Computed values

WRu2Co (space group Pmm2) by GGA-PBEsol (remark: without LO-TO splitting) → maximum zone-center phonon frequency (no LO-TO splitting) 237 cm-1
TiRhCoZn (space group F-43m) by HSE (remark: without LO-TO splitting) → maximum zone-center phonon frequency (no LO-TO splitting) 258 cm-1
VZrCN (space group P4mm) by PET-OMat-S (machine-learned potential) (remark: without LO-TO splitting) → maximum zone-center phonon frequency (no LO-TO splitting) 708 cm-1
BaKNiF6 (space group P312) by MACE-MPA-0 (machine-learned potential) (remark: without LO-TO splitting) → maximum zone-center phonon frequency (no LO-TO splitting) 406 cm-1
Ta6W5Co (space group Immm) by GGA-PBEsol (remark: without LO-TO splitting) → maximum zone-center phonon frequency (no LO-TO splitting) 207 cm-1
Sr2LiPd4Sb3 (space group P-4m2) by PET-OMat-S (machine-learned potential) (remark: without LO-TO splitting) → maximum zone-center phonon frequency (no LO-TO splitting) 288 cm-1
ZnHgSi2P4 (space group I-4) by PET-OMat-S (machine-learned potential) (remark: without LO-TO splitting) → maximum zone-center phonon frequency (no LO-TO splitting) 474 cm-1
C30H36Br2N2O4 (space group P-1), external pressure of 1.5 GPa by r²SCAN+D3(BJ) (remark: without LO-TO splitting) → maximum zone-center phonon frequency (no LO-TO splitting) 3222 cm-1
NbHf2SiC4 (space group P3m1) by MACE-MPA-0 (machine-learned potential) (remark: without LO-TO splitting) → maximum zone-center phonon frequency (no LO-TO splitting) 555 cm-1
CuNi7Sn8 (space group P-3m1) by GGA-PBEsol (remark: without LO-TO splitting) → maximum zone-center phonon frequency (no LO-TO splitting) 273 cm-1
C4H10Se (space group P2_1), external pressure of 2 GPa by r²SCAN+D3(BJ) (remark: without LO-TO splitting) → maximum zone-center phonon frequency (no LO-TO splitting) 3155 cm-1
Pd3Fe (space group P6_3/mmc) by PET-OMat-S (machine-learned potential) (remark: without LO-TO splitting) → maximum zone-center phonon frequency (no LO-TO splitting) 222 cm-1
Pb2Zn2SSe3 (space group R3m) by MACE-MPA-0 (machine-learned potential) (remark: without LO-TO splitting) → maximum zone-center phonon frequency (no LO-TO splitting) 209 cm-1
Ta2Re (space group I4/mmm) by SevenNet-0 (machine-learned potential) (remark: without LO-TO splitting) → maximum zone-center phonon frequency (no LO-TO splitting) 123 cm-1
C12H30I4N2 (space group C2/m) by r²SCAN (remark: without LO-TO splitting) → maximum zone-center phonon frequency (no LO-TO splitting) 3177 cm-1 [measured: highest zone-centre phonon 3011 cm⁻¹ (ATR infrared)]
Pd6Se (space group R-3m) by GFN1-xTB (tight binding) (remark: without LO-TO splitting) → maximum zone-center phonon frequency (no LO-TO splitting) 184 cm-1
Al7P2NSb4 (space group R3m) by PET-OMat-S (machine-learned potential) (remark: without LO-TO splitting) → maximum zone-center phonon frequency (no LO-TO splitting) 677 cm-1
ordered Ge0.5Si0.5C (space group R3m) by rev-vdW-DF2 (remark: without LO-TO splitting) → maximum zone-center phonon frequency (no LO-TO splitting) 896 cm-1
C4H3BrN2 (space group P21/c), at 2 GPa by rVV10 (remark: without LO-TO splitting) → maximum zone-center phonon frequency (no LO-TO splitting) 3106 cm-1
PbNbS3 (space group Pm-3m) by PET-MAD-S 1.6 (machine-learned potential) (remark: without LO-TO splitting) → maximum zone-center phonon frequency (no LO-TO splitting) 332 cm-1
La2FeIr4Ga3 (space group P-4m2) by PET-OMat-S (machine-learned potential) (remark: not the ground state; without LO-TO splitting) → maximum zone-center phonon frequency (no LO-TO splitting) 236 cm-1
RhCu7 (space group Fm-3m) by DFT-LDA (remark: without LO-TO splitting) → maximum zone-center phonon frequency (no LO-TO splitting) 296 cm-1
Co4Sb4SeS3 (space group R3) by SevenNet-0 (machine-learned potential) (remark: without LO-TO splitting) → maximum zone-center phonon frequency (no LO-TO splitting) 238 cm-1
cinnabar-type HgSe (space group P3_221), external pressure of 1 GPa by PET-MAD-S 1.6+D3(BJ) (machine-learned potential) (remark: without LO-TO splitting) → maximum zone-center phonon frequency (no LO-TO splitting) 226 cm-1 [measured: HgSe (F-43m) at ambient pressure: highest zone-centre phonon 132 cm⁻¹ (far-infrared reflectivity)]
D024 HfPd3 (space group P6_3/mmc) by MACE-MPA-0 (machine-learned potential) (remark: without LO-TO splitting) → maximum zone-center phonon frequency (no LO-TO splitting) 210 cm-1
Hg3ZnS2Te2 (space group P3m1) by Stillinger-Weber (force field) (remark: without LO-TO splitting) → maximum zone-center phonon frequency (no LO-TO splitting) 396 cm-1
C10H12N2 (space group Cc), external pressure of 1.5 GPa by rVV10 (remark: without LO-TO splitting) → maximum zone-center phonon frequency (no LO-TO splitting) 3117 cm-1
KIrS2 (space group R-3m) by MACE-MPA-0 (machine-learned potential) (remark: without LO-TO splitting) → maximum zone-center phonon frequency (no LO-TO splitting) 325 cm-1
CrInF6 (space group R-3) by MACE-MPA-0 (machine-learned potential) (remark: without LO-TO splitting) → maximum zone-center phonon frequency (no LO-TO splitting) 605 cm-1
Sr3NbFe2Se9 (space group P-3m1) by GGA-PBEsol (remark: without LO-TO splitting) → maximum zone-center phonon frequency (no LO-TO splitting) 263 cm-1
K5HF4 (space group R-3m) by PET-MAD-S 1.6 (machine-learned potential) (remark: without LO-TO splitting) → maximum zone-center phonon frequency (no LO-TO splitting) 810 cm-1
Cu2GeS2Te (space group Imm2) by GGA-PBEsol (remark: without LO-TO splitting) → maximum zone-center phonon frequency (no LO-TO splitting) 368 cm-1